According to PBE+D3(BJ), monoclinic SnSSe (P2<sub>1</sub>/m, no. 11) has a mean atomic volume of 24 Å3/atom.

At the GLLB-SC level, trigonal ordered Sn<sub>0.125</sub>Si<sub>0.875</sub>C (P3m1, no. 156) shows a m<sub>h</sub>* (harmonic average over directions) of 0.696 m0.

At the optB86b-vdW level, trigonal RuTiHfN<sub>3</sub> (P3m1, no. 156) shows a density of states N(E) averaged over approximately E<sub>F</sub> ± 0.2 eV of 0.440 states/eV per atom.

At the GGA-PBEsol level, trigonal GeTiO<sub>4</sub> (P-3m1, no. 164) (ordering with P-3m1 symmetry, 25% of pairs unlike) shows an energy difference ΔE with respect to the P-6m2 ordered configuration of 37.17 meV per atom.

At the GGA-PBE level, rhombohedral ordered In<sub>0.8</sub>Al<sub>0.2</sub>N (R-3m, no. 166) (remark: doubtful: it includes the strain energy of another functional's geometry) shows an E<sub>f</sub> of 0.1 eV per atom.

At the PET-MAD-S 1.6 (machine-learned potential) level, orthorhombic Nb<sub>2</sub>TiHfN<sub>4</sub> (Pmm2, no. 25) (-1.5% (001) biaxial strain) shows an energy difference ΔE with respect to the unstrained lattice of 7.024 meV per atom and a mean in-plane normal stress in the tension-positive convention of -7.108 GPa.

According to GGA-PBE, monoclinic Ni<sub>5</sub>FeO<sub>6</sub> (C2/m, no. 12) (remark: not the ground state) has a min. Fe–1NN distance of 2.075 Å and a longest Fe–neighbour distance in the first coordination sphere of 2.150 Å.

At the PET-MAD-S 1.6 (machine-learned potential) level, trigonal VNbN<sub>2</sub> (P3m1, no. 156) (+2% strain along [1-100], no Poisson relaxation) shows an energy difference ΔE with respect to the unstrained lattice of 3.896 meV per atom and a longitudinal stress in uniaxial tension (+) or compression (−) of 5.260 GPa.

At the GGA-PBE level, hexagonal Ba<sub>2</sub>LiNaAs<sub>2</sub> (P-62m, no. 189) shows an electron effective mass of 0.19 m0.

According to PET-OMAD-S (machine-learned potential), beta-Sn (I41/amd) (-0.8% uniaxial strain along [110]) has an energy difference ΔE with respect to the unstrained lattice of 0.294 meV per atom and a longitudinal stress in uniaxial tension (+) or compression (−) of -0.441 GPa.

According to GGA-PBE, Ni3Al2Sb2 (Cm) has a mean atomic volume of 16 Å3/atom.

At the CHGNet 0.3.0 (machine-learned potential) level, tetragonal Fe<sub>4</sub>Mn (I4/mmm, no. 139) (-2% (001) biaxial strain) shows a mean atomic volume of 10 Å3/atom.

At the GGA-PBE level, monoclinic TiNb<sub>3</sub>O<sub>8</sub> (C2/m, no. 12) shows a lattice parameter a of 9.714 Å, a b of 5.954 Å, a lattice parameter c of 4.853 Å, a calculated density of 5.379 g/cm^3, an average nearest-neighbour interatomic distance of 2.027 Å and a β (conventional cell) of 90.75 deg.

At the HSE06@PBE level, cubic dirubidium molybdate (Fd-3m, no. 227) shows a calculated min. direct gap of 6.455 eV.

According to GGA-PBEsol, rhombohedral ordered Ge<sub>0.25</sub>Si<sub>0.75</sub> (R3m, no. 160) (+2% biaxial (0001) strain at constant perpendicular cell length) has a mean in-plane normal stress in the tension-positive convention of 4.074 GPa.

According to PET-MAD-S 1.6+D3(BJ) (machine-learned potential), trigonal MgBrI (P3m1, no. 156) (+0.8% strain applied along the [11-20] axis) has an energy difference ΔE with respect to the unstrained lattice of 0.255 meV per atom and a longitudinal stress in uniaxial tension (+) or compression (−) of 0.370 GPa.

When HgS (F-43m) is measured, the volume is 25.05 Å³/atom (diffraction). According to GGA-PBE, HgS (P63mc) has a mean atomic volume of 27 Å3/atom.

According to GGA-PBEsol, tetragonal Al<sub>2</sub>ScInO<sub>6</sub> (I-42m, no. 121) has a softest optical mode frequency at q = 0 (negative if unstable) of -287.6 cm⁻¹.

At the GGA-PBE level, rhombohedral SnMg<sub>2</sub>GeO<sub>6</sub> (R3, no. 146) shows an E<sub>f</sub> of -2.1 eV per atom.

At the GGA-PBE level, α-quartz germanium(IV) oxide (+1% (10-10) biaxial strain) shows an electron effective mass of 0.43 m0.

According to r²SCAN, tetragonal MnSrSbF (P4/nmm, no. 129) (+1.5% biaxial (001) strain at constant perpendicular cell length) has an average nearest-neighbour interatomic distance of 2.651 Å, a min. Mn–1NN distance of 2.761 Å and a longest Mn–neighbour distance in the first coordination sphere of 3.104 Å.

At the MACE-MPA-0 (machine-learned potential) level, monoclinic Ni<sub>4</sub>Ti<sub>4</sub>GeSi<sub>3</sub> (Pm, no. 6) shows a bulk modulus K of 160 GPa.

At the AM05 level, tetragonal CoHfLi<sub>2</sub>P<sub>2</sub> (P-4m2, no. 115) shows a mean atomic volume of 16 Å3/atom.

At the PBE+D3(BJ) level, trigonal ordered In<sub>0.25</sub>Ga<sub>0.75</sub>Se (P3m1, no. 156) (remark: without LO-TO splitting) shows a highest-frequency Γ mode without LO–TO splitting of 303 cm⁻¹.

At the GGA-PBEsol level, orthorhombic ordered Ge<sub>0.375</sub>Si<sub>0.625</sub> (Pmm2, no. 25) (+3% biaxial (001) strain at constant perpendicular cell length) (remark: doubtful: the gap is so narrow that the bands may be crossed or inverted) shows a calculated min. direct gap of 0.291 eV.

Experiment gives unstrained LaSn3 (Pm-3m) a Debye temperature of 205 K (calorimetric, experimental value quoted from Bucher et al.). At the PBE+D3 level, cubic lanthanum tristannide (Pm-3m, no. 221) (lattice fixed to that of LaPb<sub>3</sub>) shows a VRH Poisson's ratio of 0.289, a polycrystalline longitudinal sound velocity of 3.108 km s⁻¹, a transverse wave speed c<sub>T</sub> in a polycrystalline solid of 1.694 km s⁻¹ and a Debye temperature from elastic wave velocities of 181.0 K.

According to PBE+D3(BJ), monoclinic Ta<sub>2</sub>N<sub>2</sub>PBr (Pc, no. 7) has an E<sub>f</sub> of -0.6 eV per atom.

At the HSE level, rhombohedral Ga<sub>2</sub>In<sub>3</sub>P<sub>2</sub>As<sub>3</sub> (R3m, no. 160) shows a calculated band gap E<sub>g</sub> of 0.7 eV.

Experiment gives Pt (Fm-3m) a volume of 15.08 Å³/atom (diffraction). At the GGA-PBEsol level, hcp platinum (P6<sub>3</sub>/mmc, no. 194) shows a mean atomic volume of 15 Å3/atom.

According to SCAN, cubic TiHfSrBaO<sub>6</sub> (F-43m, no. 216) has an E<sub>f</sub> of -3.6 eV per atom.

According to GGA-PBEsol, Li4Br3Cl (Pm-3m) has a softest optical mode frequency at q = 0 (negative if unstable) of 28.95 cm⁻¹.

According to LDA, HfTi3Si4 (Pmma) has a density of states N(E) averaged over approximately E<sub>F</sub> ± 0.4 eV of 0.562 states/eV per atom.